First-principles data

We ran DFT-PBEsol on a Cd-on-Al substitution in InAlP2 (#115) (1 in 8) and found that its lattice constant a is 4.023 Å, its lattice constant c is 5.688 Å, its mean distance from the doped site to its 4 nearest neighbours is 2.528 Å and its change in volume per atom is 1.161 %.
We ran DFT-PBE on TaNbAl6 (#12) (remark: doubtful: it includes the strain energy of another functional's geometry) and found that its formation energy is -0.37 eV per atom.
We ran DFT (LDA) on the (110) surface of PtNiSi2 (P4mm) (4.6 Å film) and found that its work function is 5.20 eV.
We ran DFT (r2SCAN) on Ba6GaBiO2 (#123) and found that its volume is 32.4 Å³ per atom.
When a Si-on-N substitution (site 3 of 3) in Sc5InN6 (#164) (1 in 18) is calculated with DFT-PBEsol, the substitution energy is 6.52 eV.
When the (001) surface of Rb2CaH4 (I4/mmm) (21.9 Å film) is calculated with WC, the computed band gap is 3.03 eV.
When a neutral Se-site vacancy (site 2 of 4) in Hf3SSe4Te (#156) (36-atom cell, from the pure elements) is calculated with optB88-vdW (remark: doubtful: it includes the strain energy of another functional's geometry), the formation energy is 3.84 eV.
When a (101) slab of CoSn2 (cobalt distannide) (about 8 Å thick, with Si for the outermost Sn) is calculated with PW91, the density of states within about 0.2 eV of the Fermi level is 0.719 states/eV per atom.
When InAu2Bi (#187) is calculated with optB88-vdW, the formation energy is -0.10 eV per atom.
When MgZn2O3 (alloy, P63mc) is measured, the band gap is 3.99 eV (film, optical transmission). When MgZn2O3 (#156) is calculated with DFT-PBEsol, the computed widest gap near the Fermi level is 1.245 eV and the computed gap between filled and empty levels is 1.245 eV.
When Sn5Ge3Si2 (#160) is calculated with DFT-PBE, the density of states within about 0.4 eV of the Fermi level is 0.124 states/eV per atom.
When Ti substituting for In in Ba3In2O5F2 (I4/mmm) (1 in 4) is calculated with DFT (r2SCAN) (remark: doubtful: it includes the strain energy of another functional's geometry), the substitution energy is -3.22 eV.
When the (110) surface of α-MoSi2 (I4/mmm) (11.4 Å film) is calculated with DFT-PBE, the surface energy is 2.15 J/m².
When In3GaSb2N2 (#6) is calculated with PET-OMat-S (machine-learned potential), the energy of mixing from In3GaN4 and In3GaSb4 in the Pm structure is 180.1 meV/atom.
When InAl2GaS6 (R3) is calculated with r2SCANh, the computed widest gap near the Fermi level is 2.944 eV and the computed gap between filled and empty levels is 2.944 eV.
When Sc2GaN3 (#71) is calculated with revTPSS (remark: doubtful: it includes the strain energy of another functional's geometry), the formation energy is -1.32 eV per atom.
When a (110) slab of Rh (rhodium metal) (about 13 Å thick) is calculated with revPBE, the computed band gap is 0.00 eV.
Measurements on bulk CdTe (F-43m) find a band gap of 1.5 eV (bulk). We ran DFT-PBEsol on the (110) surface plane of sphalerite-type cadmium telluride (16.1 Å film) and found that its computed band gap is 1.14 eV.
We ran PW91 on HfSi2 (hafnium disilicide) (#70) and found that its density of states within about 0.4 eV of the Fermi level is 0.317 states/eV per atom.
When a neutral Y-on-Al antisite in YAl2N3 (P-3m1) (24-atom cell) is calculated with hybrid DFT (HSE06), the computed widest gap near the Fermi level is 1.596 eV and the computed gap between filled and empty levels is 1.596 eV.
When Ba3Sc2O6 (I4/mmm) is calculated with SevenNet-l3i5 (machine-learned potential), the formation energy is -3.04 eV per atom.
When a neutral Cu-on-Al antisite in Ti2CuAl (Pmmm) (32-atom cell, from the pure elements) is calculated with MACE-MPA-0 (machine-learned potential), the formation energy is 0.69 eV.
We ran PET-MAD-S 1.6 (machine-learned potential) on a Ge-on-Si substitution in Y5Si3 (#193) (1 in 12) and found that its substitution energy is -0.38 eV.
When HfZrS3Te (#156) is calculated with rev-vdW-DF2 (remark: doubtful: it includes the strain energy of another functional's geometry), the formation energy is -1.55 eV per atom.
We ran rVV10 on a Cl-on-S substitution (site 3 of 3) in WMo3S3Te5 (#1) (1 in 6) (remark: doubtful: it relaxed to a cell whose proportions differ from the given one's by over 8%) and found that its substitution energy is 0.91 eV.
We ran DFT-PBEsol on the (001) surface of HfSnSe4 (I41/a) (10.3 Å film) and found that its work function is 5.70 eV.
In the lab, bulk HfO2 (phase not stated) shows a band gap of 5.65 eV (300 K). We ran HSE06@PBE on the (100) surface plane of o-hafnia (#29) (10.4 Å film) (remark: doubtful: a label or description may not fit the structure that was computed) and found that its computed band gap is 5.98 eV.
When the (100) surface plane of PdNiGeSi (#31) (10.1 Å film) is calculated with DFT-PBE, the work function is 4.58 eV.
When Ni substituting for Co in TiTaRuCo (P4mm) (12.5% Ni) is calculated with DFT-PBEsol, the lattice constant a is 3.033 Å, the lattice constant c is 6.113 Å, the mean distance from the doped site to its 14 nearest neighbours is 2.827 Å and the change in volume per atom is -0.201 %.
We ran DFT-PBE on a neutral Ge-site vacancy (site 2 of 7) in PbGe7 (#156) (32-atom cell) (remark: doubtful) and found that its density of states within about 0.4 eV of the Fermi level is 0.245 states/eV per atom.
When a neutral Ba-site vacancy in Ba2AlTaO6 (barium aluminum tantalate) (#123) (40-atom cell) is calculated with DFT (r2SCAN), the largest spin moment on one atom is 0.305 μB.
When ZrTaNbN3 (#8) is calculated with MACE-MPA-0 (machine-learned potential), the formation energy is -1.29 eV per atom.